formula & symmetry & case & functional & remark & result & measured \\
\hline
TaRuO$_{4}$ & P2$_{1}$/c & - & DFT (PBEsol) & doubtful & atomic volume 10.0 Å³/atom & - \\
NiAs-type CrTe & P6$_{3}$/mmc & (11-20) biaxial strain, ε = +1.2% & DFT (PBEsol) & - & DOS within ~0.2 eV of E$_{F}$ 0.717 states/eV per atom; spin polarisation near the Fermi level 38.68 %; maximum site-projected spin moment 3.091 Bohr magnetons; energy relative to the unstrained structure 0.947 meV per atom; mean in-plane normal stress in the tension-positive convention 0.924 GPa & unstrained CrTe (NiAs type, P63/mmc): ordered moment 2.45 μB (for Cr) \\
Ti$_{2}$Ru$_{4}$RhAl$_{3}$ & P4mm & - & PET-OMat-S (machine-learned potential) & - & C44 88.50 GPa & - \\
Ruddlesden-Popper Sr2SnO4 & I4/mmm & - & GLLB-SC & - & calculated smallest valence-to-conduction band gap at the same k-point 5.839 eV & Sr2SnO4 (Cmce): optical gap 4.6 eV (roughly, at an unstated temperature, by optical absorption) \\